Simulation summary

When ordered CaS0.25Se0.75 [Cmmm] (-3.6% biaxial strain in the (001) plane) is calculated with r²SCAN, the lattice constant a is 8.012 Å, the lattice constant b is 11.33 Å, the lattice constant c is 4.251 Å, the density is 3.695 g/cm³, the mean distance to the nearest neighbour is 2.822 Å and the shortest distance from Ca to its first shell of neighbours is 2.791 Å. We ran r2SCAN+D3(BJ) on Sb2SSeTe [P21/m] and found that its lattice constant a is 7.102 Å, its lattice constant b is 4.073 Å, its lattice constant c is 10.33 Å, its density is 5.540 g/cm³, its mean distance to the nearest neighbour is 2.713 Å and its β of the conventional cell is 104.7 °. In experiments on unstrained CaO (cubic, Fm-3m), the density is 3.34 g/cm³ (298 K). When rock-salt CaO [Fm-3m] (+2% biaxial strain in the (110) plane) is calculated with r²SCAN, the density is 3.253 g/cm³, the mean distance to the nearest neighbour is 2.416 Å, the shortest distance from O to its first shell of neighbours is 2.416 Å, the longest distance from O to its first shell of neighbours is 2.453 Å and the strain normal to the (110) plane is -1.048 %. When BaAuO4 [P-1] is calculated with LAK, the calculated smallest direct gap is 1.279 eV. We ran MACE-MPA-0 (machine-learned potential) on CsRb5Au2Br4 [C2/m] and found that its volume is 43.3 Å³ per atom. When In2AlN3 [P3m1] (-0.5% uniaxial strain along [0001]) is calculated with revM11, the calculated smallest direct gap is 6.816 eV. We ran PET-MAD-S 1.6 (machine-learned potential) on K2PtF4 [P4/mmm] (remark: without LO-TO splitting) and found that its highest zone-center phonon frequency is 532 cm⁻¹. We ran LDA on V4CN3 [P2/m] and found that its density of states within about 0.2 eV of the Fermi level is 0.553 states/eV per atom. When Pt3TeSSe4 [P3m1] (+2% biaxial strain in the (0001) plane) is calculated with r2SCAN+D3(BJ), the strain normal to the (0001) plane is -4.356 %. When 4H-SiC (+4.5% shear strain between [0001] and [1-100]) is calculated with PET-OMat-S (machine-learned potential), the lowest optical phonon at the zone centre (negative if imaginary) is 189.6 cm⁻¹. When CuBC4N4 [P-43m] (-3% uniaxial strain along [001]) is calculated with evGW0@PBEsol, the calculated smallest direct gap is 5.859 eV. When PtAu2Zn3 [P4/mmm] is calculated with PET-MAD-S 1.6 (machine-learned potential), the volume is 15.2 Å³ per atom. When Sr3In2As4 [C2/m] is calculated with r2SCAN+D3(BJ), the formation energy is -1.02 eV per atom. When AuS2Br [C2221] is calculated with HSE06+D3, the calculated band gap is 1.66 eV. We ran HISS on PbGe3Se2Te2 [Cm] and found that its calculated band gap is 0.96 eV. We ran HSE on Ta2ZrV2N5 [P3m1] and found that its calculated band gap is 0.00 eV. We ran CHGNet 0.3.0 (machine-learned potential) on K2PdO2 [Immm] and found that its volume is 17.0 Å³ per atom. We ran HISS+SOC on Mg6PtAg [I4/mmm] and found that its calculated band gap is 0.00 eV. We ran HSE03 on Y4Ti4Sn3Ge [I4mm] and found that its net magnetic moment is 0.22 μB per atom. As measured, MoGe2 (Pnma) has a volume of 15.65 Å³/atom (diffraction). We ran WC on beta-MoGe2 [I4/mmm] and found that its volume is 15.1 Å³ per atom. When GeO2 [Fm-3m] is calculated with LDA, the density of states within about 0.2 eV of the Fermi level is 0.076 states/eV per atom and the energy relative to the Pa-3 structure is 486.0 meV/atom. We ran PET-OMat-S (machine-learned potential) on Ca2In3GaTe8 [Pm] and found that its volume is 34.6 Å³ per atom. We ran vdW-DF on Pd5Al7 [I4mm] and found that its density of states within about 0.4 eV of the Fermi level is 0.336 states/eV per atom. When BaPbZr2O6 [Imm2] is calculated with GGA-PBEsol, the calculated smallest direct gap is 3.582 eV.